Simulation summary

At the r²SCAN level, intermetallic TiTa3Co2 in No. 42 shows an enthalpy of formation of -0.17 eV per atom.

According to HSEsol, Ag8Mg16Al7SbTe32 in No. 121 has an enthalpy of formation of -0.70 eV per atom.

According to r²SCAN, the lanthanum antimonide La5Sb3 in No. 193 has an enthalpy of formation of -1.18 eV per atom. Experiment gives it a formation enthalpy of -853.7 kJ/mol, or -1.106 eV/atom (300 K, direct-reaction isoperibol calorimetry).

According to r2SCAN+rVV10, the barium hafnium nitride BaHfN2 in No. 129 has an enthalpy of formation of -1.65 eV per atom.